We ran mBEEF on RuIrO4 (space group Cmmm) and found that its volume is 10 Å³/atom.
We ran PET-OMat-S (machine-learned potential) on hexagonal CoSe (space group P6<sub>3</sub>/mmc) and found that its volume is 15 Å³/atom. Experiment gives it a volume of 15.12 Å³/atom (diffraction).